Formula	Space group	Case	Method	Remark	Result	expt.
Ca6SiGeO2	Fm-3m, no. 225	-	DFT (LDA)	doubtful: it includes the strain energy of another functional's geometry	energy relative to the composition-weighted average of Ca3GeO and Ca3SiO in their Pm-3m forms 0.039 meV/atom	-
AlGa2N3(110) surface	C2221, no. 20	12.7 Å thick layer	DFT (r2SCAN)	-	E_vac − E_CBM 5.5 eV	-
CuAu-type InCuS2	-	-	r²SCAN+D3(BJ)	-	formation enthalpy -0.7 eV atom⁻¹	InCuS2 (I-42d): formation enthalpy -221.7 kJ/mol
Mn2RuC6N6	P-31m	neutral N vacancy, 30-atom cell	r²SCAN+rVV10	doubtful	net μ_spin per cell 3 μ_B; largest on-site spin moment 4.397 μ_B	-
GaGe2Sb(110) surface	I-42d, no. 122	8.4 Å thick layer	DFT-PBEsol	-	vacuum work function 4.4 eV	-
Ge5S2SeTe2	P1, no. 1	neutral germanium vacancy (V_Ge) (site 4 of 5), relative to the pure elements, supercell of 50 atoms	DFT-PBEsol	doubtful	defect formation enthalpy ΔHf -0.1 eV	-
Au14MnGe	Amm2, no. 38	neutral gold vacancy (V_Au) (site 6 of 7), relative to the pure elements, supercell of 32 atoms	r²SCAN+rVV10	doubtful: it includes the strain energy of another functional's geometry	defect formation enthalpy ΔHf 0.8 eV	-
CuNaF3(100) surface	Pnma, no. 62	5.6 Å thick layer	DFT-PBEsol	-	surface formation energy 0.3 J m-2	-
SrIn2O4	P21/m	-	DFT-PBEsol	-	calculated Eg 2.1 eV	SrIn2O4 (orthorhombic, Pnma): band gap 3.67 eV (powder, diffuse reflectance)
NbTa2VC4(11-20) surface	R-3m, no. 166	6.2 Å thick layer	r²SCAN+SOC	doubtful: it includes the strain energy of another functional's geometry	surface formation energy 3.3 J m-2	-
MoRh2O6	P42/mnm, no. 136	-	HISS	doubtful	calculated Eg 1.4 eV	-
AgCo5Ti4	P4/mmm, no. 123	-	SevenNet-l3i5 (machine-learned potential)	-	modulus of rigidity (Hill average) 44.80 GPa; VRH Young's modulus 122.5 GPa; c11 199.9 GPa; c12 129.9 GPa; c13 128.1 GPa; c33 215.5 GPa	-
eulytine (Bi4Si3O12)	-	zirconium dopant on a bismuth site (Zr_Bi), 1 in every 8 substituted	r²SCAN+D3(BJ)	-	energy of substitution -3.5 eV	-
Nb2F5	Im-3m	neutral Nb vacancy, 42-atom cell, Nb-rich	DFT-PBEsol	-	defect formation enthalpy ΔHf 3.9 eV	-
Hf2WPt	Cmmm	-	DFT-PBEsol	-	B0 195 GPa	-
Ni2NbTe2Se	P21/m, no. 11	2D slab, 2 monolayers	SCAN+rVV10	-	N(E) within ~0.2 eV of EF 0.417 states/eV per atom	-
Hg4CdS2Se3(100) surface	Imm2, no. 44	4.3 Å thick layer	DFT (r2SCAN)	-	E_vac − E_CBM 4.3 eV	-
V3HfC4(11-20) surface	R-3m, no. 166	7.5 Å thick layer	hybrid DFT (HSE06)	doubtful: it includes the strain energy of another functional's geometry	surface formation energy 3.1 J m-2	-
B-V2O5	C2/c, no. 15	iridium dopant on a vanadium site (Ir_V), 1 in every 8 substituted	LC-ωPBE	-	calculated largest energy gap near the Fermi level 7.189 eV; calculated HOMO-LUMO gap 7.189 eV; net μ_spin per cell 2 μ_B; largest on-site spin moment 0.888 μ_B	undoped V2O5 (orthorhombic, Pmmn): optical gap 2.2 eV (single crystal, optical absorption edge)
InBaP(100) surface	P4/nmm, no. 129	11.3 Å thick layer	r²SCAN+SOC	-	N(E) within ~0.2 eV of EF 0.290 states/eV per atom	-
ZrHf2S4Se2	-	neutral sulfur vacancy (V_S) (site 3 of 4) in a sheet, periodic cell with 27 atoms	r²SCAN+D3(BJ)-ATM	doubtful	net μ_spin per cell 0.500 μ_B; largest on-site spin moment 0.055 μ_B	-
ZnGeSn2O6	R3, no. 146	-	DFT (r2SCAN)	-	calculated largest energy gap near the Fermi level 1.433 eV; calculated HOMO-LUMO gap 1.433 eV	-
Ru5Nb2Ti3(101) surface	P4/mmm, no. 123	12.0 Å thick layer	HISS	-	calculated Eg 0.0 eV	-
Cd2Mg2S3Se	Cm, no. 8	neutral magnesium vacancy (V_Mg) (next to 3 S and 1 Se), periodic cell with 32 atoms	PBEsol+SOC	doubtful: the moment doesn't fit the electron count, so bands are partly filled on this k-mesh	net μ_spin per cell 1.773 μ_B; largest on-site spin moment 0.277 μ_B; maximum absolute local orbital moment 0.024 μ_B	-